| Formula | Space group | Case | Method | Remark | Highest-frequency Γ mode without LO–TO splitting [cm-1] | measured |
|---|---|---|---|---|---|---|
| La₆IrO₁₂ | R-3 | under uniaxial strain of +2.4% in the [0001] direction | DFT-PBEsol | without LO-TO splitting | 645 | - |
| WZ indium monophosphide | - | under uniaxial strain of +1.5% in the [1-100] direction, other dimensions fixed | DFT-PBEsol | without LO-TO splitting | 321 | unstrained InP (zinc blende (B3), F-43m): highest zone-centre phonon 306.9 cm⁻¹ (confocal micro-Raman) |
| Mg₃ZnSi₂O₈ | Cm | under uniaxial strain of +3% in the [001] direction, other dimensions fixed | MACE-MPA-0 (machine-learned potential) | without LO-TO splitting | 766 | - |
| CsAuCl₆ | R-3 | - | DFT-r2SCAN | without LO-TO splitting | 327 | - |
| Ta₃PtN | Pm-3m | constrained to the V₃PtN lattice | SevenNet-0 (machine-learned potential) | without LO-TO splitting | 541 | - |
| ScAlNAs | R3m | constrained to the GaAlNAs lattice | PET-OMat-S (machine-learned potential) | without LO-TO splitting | 694 | - |
| Rh₂Pt | Immm | - | HISS | without LO-TO splitting | 187 | - |
| In₃GaBi₄ | I-42m | - | DFT-PBEsol | without LO-TO splitting | 172 | - |
| V2MoTe6 | C2/m | -1.5% uniaxial strain along [010] | r²SCAN+D3(BJ) | without LO-TO splitting | 325 | - |
| MnAsS₄ | C2/m | - | r²SCAN+rVV10 | without LO-TO splitting | 382 | - |
| BaPt3Ag2 | P6/mmm | - | MACE-MPA-0 (machine-learned potential) | without LO-TO splitting | 180 | - |
| TiNb5 | C2/m | - | DFT-r2SCAN | without LO-TO splitting | 207 | - |